Computed values

Formula & Symmetry & Case & experimental value & Theory & Remark & Result \\
\hline
LaAlSi$_2$ & P-3m1, no. 164 & (11-20) face, slab thickness = 6.2 Å & - & BEEF-vdW & doubtful: it includes the strain energy of another functional's geometry & E$_{surf}$ 1.0 J/m2 \\
CdSnPSb & I2$_1$2$_1$2$_1$, no. 24 & Fe$_{Sn}$ center, 1 of 8 replaced & - & DFT (r2SCAN) & - & net magnetic moment of the simulation cell (spin only) 4.073 μ_B; largest local magnetic moment (spin contribution) 3.358 μ_B \\
WNi$_4$ & I4/m, no. 87 & - & volume = 11.67 Å³/atom (diffraction) & hybrid DFT (HSE06) & - & mean atomic volume 11 Å³/atom \\
Cs3CuF6 & P-1 & Cl substituting for F (site 3 of 3), 1 in 18 & - & DFT (r2SCAN) & doubtful: it includes the strain energy of another functional's geometry & substitution energy E$_{sub}$ 1.8 eV \\
MgYPt$_2$ & - & film with its surfaces parallel to the (110) planes, t ≈ 7 Å, outermost Mg atoms replaced with Al & - & HSE03+SOC & doubtful & WF 3.7 eV \\
Rb$_2$PdH$_6$ & Fm-3m, no. 225 & neutral Rb$_{i}$ center, 36 atoms per supercell & - & MS-B86bl & doubtful & net magnetic moment of the simulation cell (spin only) 0.113 μ_B; largest local magnetic moment (spin contribution) 0.011 μ_B \\
Sr$_3$Ru$_4$Sn$_4$ & I-42m, no. 121 & neutral v$_{Sn}$ center, 33 atoms per supercell & - & optB88-vdW & - & average DOS within approximately ±0.4 eV of the Fermi level 0.727 states/eV per atom \\
HgTlCl & P4/nmm, no. 129 & (100) face, slab thickness = 8.7 Å & - & DFT (r2SCAN) & - & IP 5.4 eV \\
Ac2S2Te & P-3m1 & (10-11) surface, 11.1 Å film & - & DFT (r2SCAN) & - & electron affinity (EA) 1.4 eV \\
KNaWO$_2$F$_4$ & P4/nmm, no. 129 & N$_{O}$ center (site 1 of 2), doped with 12.5% nitrogen & - & r2SCAN+D3(BJ) & - & calculated widest band gap in the vicinity of the Fermi level 1.480 eV; calculated gap between the highest occupied and lowest unoccupied levels 1.480 eV \\
BaRa$_3$Te$_4$ & Pm-3m, no. 221 & - & - & DFT-PBEsol & - & calculated band gap 1.6 eV \\
corundum-type vanadium(III) oxide & R-3c, no. 167 & Cl$_{O}$ center, 1 of 24 replaced & - & DFT (r2SCAN) & doubtful & length of lattice vector a 5.012 angstrom; lattice constant c 14.16 angstrom; average bond length at the dopant site (4 nearest neighbors) 2.296 angstrom; relative change in volume per atom 2.391 % \\
RhNiCuZn & F-43m, no. 216 & (110) face, slab thickness = 8.2 Å & - & vdW-DF-cx & doubtful & WF 4.8 eV \\
SrPt$_4$As$_6$ & C2/c, no. 15 & Te$_{As}$ center (site 1 of 3), 1 of 24 replaced & - & DFT (LDA) & - & calculated gap between the highest occupied and lowest unoccupied levels 0.000 eV \\
AuInBi & P3m1 & Sn substituting for In (site 1 of 3), 1 in 12 & - & DFT (r2SCAN) & - & average DOS within approximately ±0.4 eV of the Fermi level 0.376 states/eV per atom \\
SnTe$_5$ & - & film with its surfaces parallel to the (100) planes, t ≈ 11 Å, outermost Te atoms replaced with Se & - & PBEsol+SOC & - & calculated band gap 0.0 eV \\